Computed values

orthorhombic Ti$_{2}$AlSi$_{3}$ (Amm2) by DFT (r2SCAN) -> cell volume per atom 15 A^3/atom
orthorhombic MoGe$_{2}$ by DFT (r2SCAN) -> cell volume per atom 16 A^3/atom; vs experiment: volume 15.65 Å³/atom (diffraction)
Sc2SbTe (R-3m) by r2SCAN+rVV10 -> cell volume per atom 25 A^3/atom
lanarkite-type Pb$_{2}$MoO$_{5}$ by DFT (r2SCAN) -> cell volume per atom 18 A^3/atom; vs experiment: volume 17.19 Å³/atom (293 K, diffraction)
Cs2Li2As (P-3m1) by rev-vdW-DF2 -> cell volume per atom 39 A^3/atom
CdGeO3 (C2/c) by r2SCAN+rVV10 -> cell volume per atom 13 A^3/atom; vs experiment: volume 13.41 Å³/atom (diffraction)
double perovskite Ba$_{2}$InNbO$_{6}$ by DFT (r2SCAN) -> cell volume per atom 14 A^3/atom
cubic Mn$_{3}$GaN (Pm-3m) by DFT (r2SCAN) -> cell volume per atom 13 A^3/atom; vs experiment: volume 11.85 Å³/atom (diffraction)
andalusite (Al$_{2}$SiO$_{5}$) by r2SCAN+rVV10 -> cell volume per atom 11 A^3/atom; vs experiment: volume 10.69 Å³/atom (diffraction)
pre-perovskite PbTiO3 (I4/m) by r2SCAN+rVV10 -> cell volume per atom 14 A^3/atom; vs experiment: volume 14.65 Å³/atom (293 K, diffraction)
tetragonal MgV$_{4}$W$_{5}$ (P4/mmm) by DFT (r2SCAN) -> cell volume per atom 15 A^3/atom
tetragonal MgMn$_{5}$O$_{8}$ (I-4m2) by r2SCAN+U -> cell volume per atom 11 A^3/atom
Y3TaO7 (C2221) by DFT (r2SCAN) -> cell volume per atom 13 A^3/atom; vs experiment: volume 13.17 Å³/atom (diffraction)
melilite-type Sr$_{2}$MnGe$_{2}$O$_{7}$ by r2SCAN+U -> cell volume per atom 15 A^3/atom
triclinic SrCa$_{3}$La$_{2}$Sb$_{2}$O$_{12}$ (P1) by r2SCANh -> cell volume per atom 14 A^3/atom
Ti2V2Ni (I4/mmm) by DFT (r2SCAN) -> cell volume per atom 14 A^3/atom
hexagonal NaHg$_{2}$O$_{2}$I (P6$_{2}$22) by r2SCAN+rVV10 -> cell volume per atom 21 A^3/atom; vs experiment: volume 21.50 Å³/atom (diffraction)
cadmium manganese gallium selenide (CdMnGa4Se8) (#81) by r2SCAN+rVV10 -> cell volume per atom 25 A^3/atom
BaMg2In2 (I4/mmm) by r2SCAN+rVV10 -> cell volume per atom 29 A^3/atom
L12 Pt$_{3}$Al by DFT (r2SCAN) -> cell volume per atom 15 A^3/atom
erbium iron cobalt boride (ErFe2Co2B) (#35) by DFT (r2SCAN) -> cell volume per atom 13 A^3/atom
defect chalcopyrite MnGa$_{2}$S$_{4}$ by DFT (r2SCAN) -> cell volume per atom 22 A^3/atom; vs experiment: MnGa2S4 (C2/c): volume 20.77 Å³/atom (diffraction)
Cu2SiS3 (Cmc21) by DFT (r2SCAN) -> cell volume per atom 17 A^3/atom
Zn4BeS5 (I-4) by hybrid DFT (HSE06) -> cell volume per atom 19 A^3/atom